AgPS (space group Pnma, no. 62) was studied in HSE06 hybrid DFT, where its calculated smallest direct gap equals 1.07 eV.
Within r2SCAN meta-GGA, the (100) surface of ZrTa3C4 (space group I4/mmm, no. 139) is found to have an E_surf of 1.70 J m⁻².
ThNbC2 (space group Pnma, no. 62) was studied in r2SCAN with the coupling to phonons, where its linear specific heat coefficient at the r2SCAN level equals 4.04 mJ/(mol K²).
Within r2SCAN meta-GGA, Sr3GeO5 (space group I4cm) is found to have a hydrostatic piezoelectric charge coefficient of 11.9 pC/N, a minimum principal converse piezoelectric coefficient d with the field along the polar axis of -2.9 pC/N, a maximum shear piezoelectric coefficient of 15.3 pC/N and a maximum thickness-shear mode (TSM) coupling k² of 4.0 %.
Within r2SCAN meta-GGA, PdAuO2 (space group C2/m) is found to have a mean atomic volume of 13.6 Å³/atom.
Within r2SCAN+rVV10, the (100) surface of half-Heusler yttrium platinum bismuth is found to have an E_surf of 1.34 J m⁻².
Within r2SCAN meta-GGA, the (10-10) surface of Al4SiC4 (space group P63mc, no. 186) is found to have an E_surf of 1.83 J m⁻².
Within r2SCAN meta-GGA, the (10-13) surface of Ti2Mn4Al3 (space group P-3m1, no. 164) is found to have an E_surf of 1.74 J m⁻².
orthorhombic GeS (space group Pnma) was studied in AMSET without the carriers' screening of phonons (r2SCAN's bands fitted to HSE06's, with spin-orbit coupling), where its μ_e (AMSET, 300 K) equals 73 cm² V⁻¹ s⁻¹, its (S²σ)_max (n-type, T = 300 K, AMSET) equals 25.2 μW/(cm K²), its S (AMSET, n_e = 10¹⁹ cm⁻³, T = 300 K) equals -360 uV/K, its peak dimensionless figure of merit for electron carriers at 300 K with an assumed phonon thermal conductivity κ_ph equals 0.52, its electron drift mobility along the second-best axis at T = 300 K from AMSET equals 72 cm² V⁻¹ s⁻¹ and its inverse electron lifetime due to polar phonons in the impurity-free crystal at 300 K equals 42.1 per ps.
Within HSE06 hybrid DFT, cubic perovskite CsCaF3 (space group Pm-3m) is found to have a calculated smallest direct gap of 9.25 eV and a calculated E_g^SOC of 9.17 eV.
In the lab, NaAuTe (P63/mmc) shows a volume of 25.54 Å³/atom (diffraction). Within r2SCAN meta-GGA, NaAuTe (space group P63/mmc, no. 194) is found to have a mean atomic volume of 26.6 Å³/atom.
Within r2SCAN meta-GGA, Nb11W5 (space group Pm-3m, no. 221) is found to have a ΔE_f of -0.02 eV/atom.